Calculated properties

NbWS2Se2 (space group P-6m2, No. 187) by rVV10 (remark: without LO-TO splitting) => highest Γ-point phonon frequency 391 cm⁻¹
Po3Se2S4 (space group P1, No. 1) by PET-MAD-S 1.6+D3(BJ) (machine-learned potential) => shear modulus (VRH average) 12.15 GPa, Hill-averaged Young's modulus 31.43 GPa, largest normal-mode wavenumber at the simulation cell's Brillouin-zone center 426.6 cm⁻¹, excess enthalpy over a mechanical mixture of C2/m PoSe2 and C2/m PoS2 7.450 meV atom⁻¹, ν_H 0.293, longitudinal wave speed c_L in a polycrystal 2.615 km s⁻¹
Hg2Cd3S4Te (space group Imm2, No. 44), pressure: 4 GPa by r2SCAN (remark: without LO-TO splitting) => highest Γ-point phonon frequency 298 cm⁻¹
Pt3SnZrSe10 (space group P3m1, No. 156), pressure: 6 GPa by LDA => average DOS within approximately ±0.4 eV of the Fermi level 0.218 states/eV per atom
BaPd2Ga (space group R-3m) by r2SCAN => ρ × λ parallel to the c axis 50.51 10⁻¹⁶ Ω m²
ZnCdC2N4 (space group P2/m) by r2SCAN => volumetric mass density 4.492 g/cm^3, ⟨d_NN⟩ 1.485 Å, mean bond length at the Cd site for 6-fold coordination 2.351 Å, mean bond length at the Zn site for 6-fold coordination 2.209 Å
ScSbS2 (space group P1, No. 1) by PBEsol => bulk modulus K 40 GPa
PbSrP (space group P4/nmm, No. 129) by LDA => average DOS within approximately ±0.2 eV of the Fermi level 0.262 states/eV per atom
HfCuP2 (space group P4/nmm, No. 129) by MS-B86bl => E_form -0.69 eV/atom
trigonal Se (space group P3121), at 2 GPa by r2SCAN+D3(BJ) (remark: without LO-TO splitting) => highest Γ-point phonon frequency 217 cm⁻¹; vs experiment: Se (trigonal, P3121) at ambient pressure: highest zone-centre phonon = 233 cm⁻¹ (vibrational spectroscopy)
YLaO4 (space group Cm, No. 8) by r2SCAN => avg. NN distance at the La site (7 neighbors) 2.475 Å
Li7O2Cl3 (space group I4/mmm, No. 139), pressure: 6 GPa by r2SCAN => change in cell volume -9.463 %
Ca2Sr2BaO5 (space group C2/m, No. 12) by r2SCAN => mean atomic volume 16.6 Å³ per atom
Ga2B2As2PSb (space group P2, No. 3) by PBEsol => frequency of the lowest Γ-point optical mode (negative values denote imaginary frequencies) 88.11 cm⁻¹
Ge5SSe2Te2 (space group R3m, No. 160), +2% (0001) biaxial strain by HSE06 => calculated energy gap 0.69 eV
ordered CdS0.25Te0.75 (space group Amm2, No. 38) by r2SCAN => calculated energy gap 0.68 eV
Ti6PdSn (space group Pm-3) by PBEsol => bulk modulus K 135 GPa
IrNaAgKH6 (space group F-43m, No. 216) by r2SCAN+D3(BJ) => largest normal-mode wavenumber at the simulation cell's Brillouin-zone center 2210 cm⁻¹
gallium antimonide (space group P4_2/mnm, No. 136) by LDA => mean atomic volume 29.4 Å³ per atom
RhIr2Fe (space group I-4m2, No. 119), pressure: 2 GPa by PET-OMat-S (machine-learned potential) (remark: without LO-TO splitting) => highest Γ-point phonon frequency 223 cm⁻¹
Au2RuZr (space group P4/mmm, No. 123) by AM05 => mean atomic volume 16.4 Å³ per atom
K4SiCN4 (space group C2/m) by PBEsol+D3(BJ) => calculated smallest direct gap 1.196 eV
GaGe (space group Cm, No. 8) by r2SCAN => E_form 0.13 eV/atom
ZnIn2Hf (space group I-4m2, No. 119) by HSE06 => mean atomic volume 20.7 Å³ per atom
PtWV6 (space group I4/mmm, No. 139) by HSE06 (remark: without LO-TO splitting) => highest Γ-point phonon frequency 341 cm⁻¹
Hg2Cd3S2Te3 (space group R3m) by r2SCAN => E_form -0.43 eV/atom
La3Y3Bi3TeSe2 (space group Cm) by PET-MAD-S 1.6 (machine-learned potential) => shear modulus (VRH average) 30.84 GPa, Hill-averaged Young's modulus 78.04 GPa, largest normal-mode wavenumber at the simulation cell's Brillouin-zone center 152.0 cm⁻¹, excess enthalpy over a mechanical mixture of R3m LaYBiTe and R3m LaYBiSe 5.505 meV atom⁻¹, ν_H 0.265, longitudinal wave speed c_L in a polycrystal 3.678 km s⁻¹
Ga4YN5 (space group I4/m, No. 87) by OFR2 => directional harmonic mean hole mass ⟨1/m_h*⟩⁻¹ 0.416 m_0
ordered AuTe0.5S0.5 (space group Cmc2_1, No. 36) by PBEsol => calculated energy gap 0.00 eV
Zn4SSe3 (space group P3m1), at 3 GPa by HSE06 => change in cell volume -4.149 %
KRb3Br4F4 (space group Amm2) by HSE06 => calculated energy gap 3.48 eV
MgTa2Zr (space group P4mm) by r2SCAN => mean atomic volume 19.9 Å³ per atom